DFT results

Task: estimate the HSEsol result for a free-standing 2D crystal of Hf1 S2.
Answer: theoretical bandgap 2.06 eV

Task: estimate the PET-OMAD-S (machine-learned potential) result for As2 In3 P1 in P3m1, #156.
Answer: atomic volume 27.3 Å³/atom

Q: What does PBE0 give for MgGeN2 in P3m1 (-0.75% biaxial strain in the (0001) plane)?
A: The theoretical minimum direct band gap is 2.155 eV.
Experimentally, MgGeN2 (Pna21) has a band gap of 4.28 eV (film, optical transmittance).

Task: estimate the PBE result for YHfFe2Co2 in Imm2.
Answer: cell length a 4.915 Å, b lattice parameter 5.155 Å, c 6.999 Å, calculated density 9.308 g cm⁻³ and mean nearest-neighbor separation 2.602 Å

Q: What does LAK give for PbSb2O6-type SrSb2O6 in P-31m (-3.6% biaxial strain in the (0001) plane)?
A: The atomic volume is 14.2 Å³/atom.
When unstrained SrSb2O6 (P-31m) is measured, the volume is 14.35 Å³/atom (294 K, diffraction).

Task: estimate the PBE+D3(BJ) result for Cl1 N1 Sn1 in P3m1, #156.
Answer: atomic volume 18.5 Å³/atom

Task: estimate the MEAM (force field) result for hcp Pd in P63/mmc.
Answer: VRH shear modulus G 52.82 GPa, VRH Young's modulus 145.3 GPa, total energy with respect to the face-centered cubic phase 19.97 meV atom⁻¹, ν_VRH 0.376, longitudinal acoustic velocity (polycrystalline average) 4.700 km s⁻¹ and aggregate shear-wave velocity V_S 2.098 km s⁻¹
In the lab, Pd (Fm-3m) shows a shear modulus of 48.3 GPa, a Young's modulus of 113 GPa (polycrystal, 291 K, cast, static or longitudinal vibrations) and a Poisson's ratio of 0.39 (296 K, annealed). In the lab, Pd (fcc, Fm-3m) shows a longitudinal speed of sound of 4540 m/s (293 K) and a transverse speed of sound of 1900 m/s, or 1.9 km/s.

Q: What does LDA give for Bi1 Te3 Y1 in R3m, #160?
A: The theoretical bandgap is 0.67 eV.

Task: estimate the PBE+D3 result for Hg1 Se2 Zn1 in P3m1, #156 (+2% biaxial strain in the (0001) plane).
Answer: theoretical bandgap 0.00 eV

Task: estimate the PBE result for Ga2 N1 Sb1 in P3m1, #156.
Answer: mean Fermi velocity ⟨v_F⟩ 5.018 10⁵ m/s

Q: What does PBE give for IrAgCu2 in P2/m?
A: The average Ir-site bond length (12 nearest neighbors) is 2.718 Å.

Task: estimate the GW (G₀W₀@PBE) result for Pt1 S5 Se1 Sn2 in Cm, #8 (+3% biaxial strain in the (100) plane).
Answer: theoretical bandgap 1.61 eV